compound	symmetry	case	theory	remark	result	measured
titanium dioxide (TiO2)	Fd-3m	-	revPBE	-	atomic volume 25.0 Å³ per atom	TiO2 (P42/mnm): volume = 10.39 Å³/atom (diffraction)
Mo1 O6 W1	Imma	(001) in-plane biaxial strain of +3%, no out-of-plane cell relaxation	DFT (r2SCAN)	-	direction-averaged in-plane stress σ_ip (positive for tension) 13.82 GPa	-
N2 Zr3	R-3c	(10-10) plane strained biaxially by -0.5%	SevenNet-l3i5 (machine-learned potential)	-	strain-induced change in total energy 0.661 meV atom⁻¹; direction-averaged in-plane stress σ_ip (positive for tension) -1.438 GPa	-
Ba2 Hf1 O6 Zr1	P4/mmm	(110) plane strained biaxially by -2.4%	DFT-PBEsol	-	calculated band-gap energy 3.17 eV	-
HfRu2N3	P-3m1	-	SevenNet-0 (machine-learned potential)	doubtful: it relaxed to a cell whose proportions differ from the given one's by over 8%	E_form -0.25 eV per atom	-
In2GeHfO7	Cm	+3% biaxial strain in the (001) plane, other dimensions held	DFT-PBEsol	-	electron band mass 0.35 m₀	-
1T-nickel ditelluride	P-3m1	(0001) plane strained biaxially by -1%	PBE+D3(BJ)	doubtful: the average over energy may be far from the value at the Fermi level itself, and can even change the other way	density of electronic states g(E) within roughly 0.2 eV on either side of the Fermi level 0.534 states/eV per atom	-
Ga5 In5 La2 Ni1	I-4m2	(001) plane strained biaxially by +0.8%	DFT-PBE	-	out-of-plane strain ε_⊥ for the (001) orientation -0.606 %	-
Al1 Cu1 Ru1	I4mm	-	DFT (r2SCAN)	-	density of electronic states g(E) within roughly 0.2 eV on either side of the Fermi level 0.939 states/eV per atom; Fermi-surface average of v_F 3.070 10⁵ m/s	-
Cu1 Li2 Sb1	Fm-3m	in the NaLi2Sb lattice	DFT (r2SCAN)	without LO-TO splitting	maximum zone-center phonon frequency (no LO-TO splitting) 250 cm⁻¹	-
Hf1 N5 Ti1 Zr3	Cm	[001] axis strained by +2.4%, remaining dimensions unchanged	DFT-PBE	-	density of electronic states g(E) within roughly 0.2 eV on either side of the Fermi level 0.370 states/eV per atom	-
Ag2 O4 Pb1 Si1	P-3m1	at 4 GPa	MACE-MPA-0 (machine-learned potential)	-	atomic volume 14.2 Å³ per atom	-